Task: estimate the DFT-HSE06 result for Tl2ZnSnTe4 (I-42m).
Answer: computed lowest direct bandgap 0.85 eV

Q: What does r2SCAN+rVV10 give for orthorhombic NaCaSb (Pnma)?
A: The V/N is 28.7 Å^3/atom.

Task: estimate the DFT-HSE06 result for LiAlP2O7 (P21).
Answer: V/N 11.0 Å^3/atom

Task: estimate the DFT-r2SCAN result for hexagonal GdN (gadolinium nitride) (P6<sub>3</sub>/mmc).
Answer: formation energy per atom -1.66 eV/atom
In experiments on GdN (rock salt, Fm-3m), the formation enthalpy is -331 kJ/mol.

Task: estimate the DFT-r2SCAN result for cubic LiMnSb (F-43m).
Answer: formation energy per atom -0.46 eV/atom

Task: estimate the DFT-PBE result for hexagonal Ti<sub>2</sub>CSe (P6<sub>3</sub>/mmc).
Answer: G 118 GPa and tensile modulus 285 GPa

Q: What does DFT-PBE give for rhombohedral NaInS<sub>2</sub> (R-3m)?
A: The ρ<sub>calc</sub> is 3.88 g/cm3, the E<sub>hull</sub> (compound itself excluded from the hull) is -52 meV per atom and the cohesive energy (E<sub>coh</sub>) is 3.26 eV/atom.

Q: What does DD-RSH-CAM with spin-orbit coupling give for rhombohedral CsAu<sub>3</sub>S<sub>2</sub> (R-3m)?
A: The computed band gap is 3.29 eV.

Task: estimate the DFT-r2SCAN result for tetragonal Sc<sub>2</sub>Pt<sub>2</sub>Ge (P4/mbm).
Answer: V/N 18.2 Å^3/atom

Task: estimate the DFT-PBEsol result for cubic Ta<sub>2</sub>MoOs (Fm-3m).
Answer: formation energy per atom -0.38 eV/atom

Q: What does DFT-r2SCAN give for SrCaPb (P4/nmm)?
A: The V/N is 39.8 Å^3/atom.
Experiment gives SrCaPb (Pnma) a volume of 35.84 Å³/atom (diffraction).

Task: estimate the DFT-r2SCAN result for hexagonal BeVN<sub>2</sub> (P6<sub>3</sub>mc).
Answer: V/N 8.1 Å^3/atom

Q: What does r2SCAN+rVV10 give for monoclinic Bi<sub>2</sub>Hg<sub>3</sub>S<sub>2</sub>Cl<sub>8</sub> (C2/m)?
A: The formation energy per atom is -0.94 eV/atom.

Q: What does DFT-r2SCAN give for orthorhombic Ca<sub>3</sub>Au (Pnma)?
A: The magnetic moment is 0.00 μB per atom.

Q: What does DFT-r2SCAN give for triclinic W<sub>3</sub>O<sub>4</sub>Cl<sub>8</sub> (P1)?
A: The magnetic moment is 0.00 μB per atom.

Task: estimate the DFT-r2SCAN result for tetragonal NaPt<sub>2</sub>P (P4/nmm).
Answer: V/N 19.3 Å^3/atom

Task: estimate the DFT-r2SCAN result for fluorite-type barium chloride (no spin).
Answer: ρ<sub>calc</sub> 3.50 g/cm3 and cohesive energy (E<sub>coh</sub>) 4.50 eV/atom
When BaCl2 (Pnma) is measured, the cohesive energy is 304.6 kcal/mol. When BaCl2 (α, monoclinic) is measured, the density is 3.856 g/cm³ (297 K).

Q: What does DFT-r2SCAN give for triclinic TlHf<sub>2</sub>TaO<sub>8</sub> (P1)?
A: The magnetic moment is 0.00 μB per atom.

Q: What does AFQMC on cohesion (against r2SCAN) give for hexagonal Na<sub>2</sub>Se<sub>2</sub> (sodium diselenide) (P6<sub>3</sub>/mmc)?
A: The AFQMC correction to the cohesive energy is 0.03 eV/atom.

Task: estimate the DFT-r2SCAN result for ScPdIn2 (Cmcm).
Answer: ρ<sub>calc</sub> 7.70 g/cm3, cohesive energy (E<sub>coh</sub>) 3.87 eV/atom and DOS at E<sub>F</sub> 0.41 per eV per atom

Q: What does DFT-HSE06 give for triclinic CsInGe<sub>2</sub>Te<sub>6</sub> (P1)?
A: The computed lowest direct bandgap is 1.74 eV.

Task: estimate the DFT-PBE result for orthorhombic perovskite CaCrO<sub>3</sub>.
Answer: formation energy per atom -2.40 eV/atom

Task: estimate the r2SCAN+rVV10 result for monoclinic NaAcSiSe<sub>4</sub> (P2<sub>1</sub>).
Answer: magnetic moment 0.00 μB per atom

Task: estimate the G0W0 from r2SCAN (with r2SCAN's spin-orbit coupling added) result for Cs2NaBiBr6 (Fm-3m).
Answer: computed minimum direct band gap (G0W0+SOC) 4.64 eV and computed G₀W₀+SOC gap difference E<sub>g</sub>(direct) − E<sub>g</sub>(fundamental) 0.27 eV

Task: estimate the an optimally tuned hybrid with spin-orbit coupling result for trigonal KLu<sub>2</sub>AuO<sub>4</sub> (P-3m1).
Answer: computed band gap 4.12 eV

Task: estimate the G0W0 from r2SCAN result for orthorhombic Cs<sub>2</sub>CdSn (Cmcm) (start: r²SCAN).
Answer: minimum direct gap from r²SCAN-based G₀W₀ 0.82 eV and smallest vertical gap minus band gap by single-shot GW on r2SCAN orbitals 0.00 eV

Q: What does r2SCAN+U give for tetragonal RbCrF<sub>3</sub> perovskite?
A: The computed lowest direct bandgap is 2.19 eV.

Task: estimate the DFT-r2SCAN result for orthorhombic SrMgSb<sub>2</sub> (Imm2).
Answer: V/N 30.4 Å^3/atom

Q: What does DFT-r2SCAN give for hexagonal UPtIn (P-62m) (element: H)?
A: The computed bandgap of the H-filled structure is 0.00 eV.

Task: estimate the DFT-HSE06 result for PdSCl2 (P-1).
Answer: computed lowest direct bandgap 2.61 eV

Task: estimate the DFT-HSE06 result for triclinic EuSeO<sub>3</sub> (P-1).
Answer: computed band gap 2.57 eV

Task: estimate the PBE disordered spins, mean field result for cubic MnPtBe<sub>2</sub> (Fm-3m) (transition: Curie).
Answer: MFA Curie temperature from disordered spin configurations 580 K